DFT results

| Compound | Space group | System | Method | Remark | Result | experimental value |
|---|---|---|---|---|---|---|
| Li5AgAs2 | I-42d | - | HSE06 | - | calculated band gap E_g 1.6 eV | - |
| CsBO(OH)2 | P4bm | - | r2SCAN | - | average volume per atom 14 Å³/atom | - |
| KCuO2 | Cmcm | temperature: 300 | Boltzmann equation in PET-OMAD (on a structure that the potential relaxed and DFT didn't) | - | average lattice thermal conductivity at 300 K from the Boltzmann transport equation with a machine-learned potential 4.50 W/m·K; MLIP-BTE lattice thermal conductivity κ_L in the best-conducting direction at 300 K 9.50 W/m·K; lowest directional lattice thermal conductivity at 300 K from the Boltzmann transport equation with a machine-learning interatomic potential 1.70 W/m·K; ratio of maximum to minimum directional lattice thermal conductivity at 300 K from the Boltzmann transport equation with a machine learning interatomic potential 5.47; orientation-averaged phonon thermal conductivity at 300 K excluding phonon-isotope scattering (BTE with MLIP force constants) 4.50 W/m·K; mean relative phonon linewidth at 300 K (BTE, machine-learning potential) 3.3 % | - |
| anatase-type ZrO2 | I41/amd | temperature: 600 | Boltzmann equation in PET-MAD (on a structure that the potential relaxed and DFT didn't) | - | phonon mean free path at 50% cumulative lattice thermal conductivity at 600 K (BTE, machine-learning potential) 3.8 nm | - |
| BeGa2O4 | P21/m | - | r2SCAN | - | ρ_calc 4.49 g cm⁻³; energy above the convex hull of competing phases 55 meV atom⁻¹; cohesive energy E_c 5.26 eV/atom | - |
| CdCl2-type NiI2 | R-3m | - | r2SCAN+rVV10 | - | splitting between the top two valence bands at the VBM 0.00 eV; minimum energy separation to the next conduction band for states near the CBM 0.18 eV; smallest separation ΔE_min to the next band for near-edge hole states 0.00 eV | - |
| Sc2SnC | P63/mmc | - | r2SCAN | - | phonon-limited electrical resistivity at 300 K in the lowest-resistivity direction 24.74 uOhm cm; ratio of the resistivity along the least conductive direction to that along the most conductive 10.06; electrical resistivity due to phonon scattering at 77 K, calculated with Ziman's formula and the r2SCAN functional 6.91 uOhm cm; temperature coefficient of resistivity (TCR) due to electron-phonon scattering at 300 K, calculated with r2SCAN 0.36 % per K; τ_Drude (300 K, r2SCAN) 6.3 fs; unscreened plasma frequency ω_p from the r²SCAN functional 4.68 eV | - |
| NaPd3O4 | Pm-3n | - | r2SCAN | - | average volume per atom 11 Å³/atom | - |
| CaCu2Al3 | P6/mmm | - | r2SCAN+rVV10 | - | ΔH_f -0.3 eV/atom | - |
| BaIn2Pb2 | I4/mmm | wavelength: 300, thickness: 10 | PBEsol | - | chroma in the L*a*b* color space 1; integrated solar absorptance A_sol of an optically flat surface 37 %; daylight transmittance at a film thickness of 10 nm 16 %; hyperbolic bandwidth 0.00 eV; absolute reflectance anisotropy between polarizations at 300 nm 8 points | - |
| InZrTaN4 | Imma | - | r2SCAN | - | ΔH_f -1.1 eV/atom | - |
| CaB3O5F | P21 | - | r2SCAN | - | ΔH_f -2.9 eV/atom | - |
| MgSc2S4 | P2/m | - | r2SCAN | - | r2SCAN-calculated ε_inf 6.48 | - |
| LaN | P4/nmm | - | vdW-DF-cx | - | ρ_calc 6.99 g cm⁻³; energy above the convex hull of competing phases -159 meV atom⁻¹; DOS(E_F) 0.04 per eV per atom | LaN (cubic, Fm-3m): density 6.73 g/cm³ (298 K) |
| AlOI | Pca21 | gap: G0W0, wavelength: 230, thickness: 500 | an independent-particle absorption spectrum (r2SCAN+rVV10, shifted to G0W0's gap) | - | Abbe number (ν_d) 40.6 | - |
| AcH3 | P63/m | - | r2SCAN | - | total magnetic moment per atom 0.0 Bohr magnetons per atom | - |
| LiGa3 | Pm-3m | - | PBEsol | - | ω_log 12.8 meV; London magnetic penetration depth of the defect-free crystal 25 nm; ξ_clean 337 nm; Fermi-surface variation of the superconducting energy gap Δ 20 %; twice the first moment of the Eliashberg function α²F(ω) 181 meV² | - |
| TlBiSb | P63/mmc | - | r2SCAN, intrinsic part, bands filled at 300 K | - | σ_SH (r2SCAN) 451 ħ/e S/cm; σ_SH (r2SCAN, spin ∥ spin current) 1 ħ/e S/cm | - |
| Na2MoO4 | Fd-3m | - | HSE06 | - | calculated band gap E_g 6.0 eV | optical gap 4.57 eV (absorption edge from [F(R)hv]^2 plot, UV-Vis diffuse reflectance) |
| InTe | P63/mmc | - | r2SCAN+rVV10 | - | ρ_calc 5.60 g cm⁻³; energy above the convex hull of competing phases -40 meV atom⁻¹; cohesive energy E_c 3.01 eV/atom | InTe (I4/mcm): density 6.29 g/cm³ (298 K) |
| Tl2In2SeS3 | P-3m1 | - | HSE06 | - | calculated minimum direct band gap 1.75 eV | Tl2In2SeS3 (layered, TlInS2 structural analog, C2/c): smallest direct gap 2.42 eV (300 K, optical transmission and reflection) |
| Dy2MgO2Cl4 | P-3m1 | - | HSE06 | 4f levels left out | calculated minimum direct band gap 6.35 eV | - |
| LaHgI3Br2 | Pm | - | r2SCAN+rVV10 | - | total magnetic moment per atom 0.0 Bohr magnetons per atom | - |
| Sr2NiIrO6 | C2/m | - | r2SCAN+U | - | average volume per atom 12 Å³/atom | - |